Within PBEsol, Sr2CoOsO6 (I4/m) is found to have a density of electronic states g(E) within roughly 0.4 eV on either side of the Fermi level of 0.678 states/eV per atom, a near-E_F spin polarization of 7.71 % and a maximum site-projected spin moment of 2.572 μB.
The (010) facet of Sb2Sc3Te (C2/m) (film thickness 12.3 Å) was studied in PBEsol, where its WF equals 4.08 eV.
K4I3Cl (Pm-3m) was studied in AM05, where its hole effective mass (harmonic mean over directions) equals 1.162 m_e, its VRH shear modulus G equals 6.26 GPa, its Young's modulus (Voigt–Reuss–Hill average) equals 15.81 GPa, its ω_max(Γ) of the simulation cell equals 115.6 1/cm, its ΔE_mix vs. Fm-3m KCl and Fm-3m KI equals 31.13 meV per atom and its ν_H equals 0.263.
Within r2SCAN+D3(BJ)-ATM, radium substituting for cesium in cesium potassium molybdenum fluoride (Cs2KMoF6) (Fm-3m) (1/6 substitution) is found to have a net magnetic moment of the simulation cell (spin only) of 8 μB and a maximum site-projected spin moment of 1.955 μB.
Within HSE06, mullite-type Bi2Fe4O9 (remark: not the ground state) is found to have a ΔH_f of -1.51 eV atom⁻¹.
Within HSE06, the (100) surface of Ta5Pt (Cmmm) (10.0 Å film) is found to have a computed band-gap energy of 0.00 eV.
As measured, bulk Pd (Fm-3m) has a band gap of 0 eV (a metal, no gap). The (111) facet of Pd (film thickness 8.9 Å) was studied in r2SCAN+rVV10, where its computed band-gap energy equals 0.00 eV.
The (010) facet of indium gallium aluminum antimonide (InGa4AlSb6) (Cm) (film thickness 6.5 Å) was studied in HSE06, where its CBM depth below vacuum equals 4.22 eV.
Within DD-r2SCANH, barium gallium oxide (BaGa2O4) (Ama2) is found to have a computed max. energy gap near E_F of 6.376 eV and a computed energy gap between occupied and unoccupied states of 6.376 eV.
Ruthenium substituting for copper in chalcopyrite BCuS2 (1/10 substitution) was studied in LDA, where its net magnetic moment of the simulation cell (spin only) equals 1 μB and its maximum site-projected spin moment equals 0.561 μB.
C8MoSi6W (Amm2) was studied in MACE-MPA-0 (machine-learned potential), where its bulk elastic modulus equals 181 GPa.
Within r2SCAN+SOC, a neutral lithium antisite on the niobium site (site 3 of 3) in lithium niobium oxide (LiNb4O6) (Pmmm) (33 atoms/cell) (remark: doubtful: the average over energy may be far from the value at the Fermi level itself, and can even change the other way) is found to have a density of electronic states g(E) within roughly 0.4 eV on either side of the Fermi level of 0.184 states/eV per atom.
Within SCAN+rVV10, C15 Cr2Ti is found to have a density of electronic states g(E) within roughly 0.4 eV on either side of the Fermi level of 0.621 states/eV per atom.
Within r2SCAN, the (100) surface of Co2Ge3O8 (C2/m) (14.3 Å film) is found to have a maximum site-projected spin moment of 2.595 μB.
A neutral hafnium self-interstitial in hafnium zirconium tin sulfide (HfZrSn2S8) (I-4m2) (relative to the pure elements, supercell of 24 atoms) was studied in PBEsol, where its E_f equals -1.58 eV.
The (010) facet of yttrium scandium sulfide (YSc5S6) (C2/m) (film thickness 11.0 Å) was studied in BEEF-vdW (remark: doubtful: it includes the strain energy of another functional's geometry), where its specific surface energy equals 0.97 J m-2.
The (11-20) facet of cesium copper antimonide (Cs5CuSb2) (R-3m) (film thickness 12.7 Å) was studied in LDA, where its computed minimum direct band gap equals 0.386 eV.
Within r2SCAN+rVV10, barium substituting for yttrium in GdFeO3-type O3VY (dopant: Ba, 25%) is found to have a net magnetic moment of the simulation cell (spin only) of 7 μB and a maximum site-projected spin moment of 1.381 μB.
The (001) facet of intermetallic CoAl12 (Im-3) (film thickness 7.4 Å) was studied in PBEsol (remark: doubtful: the k-mesh, or the interpolation on it, may be too coarse), where its density of electronic states g(E) within roughly 0.2 eV on either side of the Fermi level equals 0.500 states/eV per atom.
Indium substituting for tin in intermetallic URuSn (P31m) (1/9 substitution) was studied in PBEsol, where its a-axis lattice constant equals 7.223 Å, its cell length c equals 3.961 Å, its ⟨d⟩ from the doped site to its 4 NNs equals 2.758 Å and its volume change per atom equals -0.048 %.
Cadmium substituting for ruthenium in B2 RuTi (Pm-3m) (1/16 substitution) was studied in r2SCAN, where its density of electronic states g(E) within roughly 0.4 eV on either side of the Fermi level equals 0.334 states/eV per atom.
In the lab, AgSe2NbO7 (Cmcm) shows a band gap of 3.12 eV (powder, 295 K, diffuse reflectance). AgSe2NbO7 (Cmcm) was studied in ωB97X, where its computed max. energy gap near E_F equals 7.850 eV and its computed energy gap between occupied and unoccupied states equals 7.850 eV.
francium sodium silver sulfide (Fr4NaAg3S4) (C2/m) was studied in PET-MAD-S 1.6+D3(BJ) (machine-learned potential), where its aggregate shear-wave velocity V_S equals 0.994 km/s and its Debye characteristic temperature from elastic data equals 101.7 K.
Within HSE06, phosphorus substituting for selenium (next to 2 Pt and 1 Te) in Pt2SSe2Te (P21) (dopant: P, 25%) is found to have a computed energy gap between occupied and unoccupied states of 0.000 eV.
Within PBEsol, Sr3Al2O6 (I4/mmm) is found to have a volume of 12.8 A^3/atom.
Within r2SCAN+D3(BJ), In2CdGa5Se6S2 (Cm) (far pair) is found to have a closest separation of the Cd atom pair of 4.544 Å.
Within PET-MAD-S 1.6 (machine-learned potential), AgHg2InSe2S2 (Fmm2) is found to have a ΔH_f of -0.40 eV atom⁻¹.
Within r2SCAN+SOC, intermetallic Cu2Sn (P4/nmm) (remark: doubtful) is found to have a density of electronic states g(E) within roughly 0.4 eV on either side of the Fermi level of 0.305 states/eV per atom.
The (110) facet of barium calcium ruthenium oxide (Ba2CaRuO6) (Fm-3m) (film thickness 5.9 Å) was studied in r2SCAN (remark: not the ground state), where its specific surface energy equals 0.96 J m-2.
Copper substituting for cobalt in rubidium cobalt fluoride (RbCoF3) (P4/mmm) (1/6 substitution) was studied in PBEsol, where its substitution energy E_sub equals 0.09 eV.
Within r2SCAN+D3(BJ), a neutral sulfur vacancy (site 2 of 4) in Pt2S4Se2Sn (P3m1) (relative to the pure elements, supercell of 36 atoms) is found to have an E_f of 2.24 eV.
A two-dimensional crystal of BiGeTe3 (P-31m) (4-layer-thick film) was studied in LDA, where its computed band-gap energy equals 0.41 eV.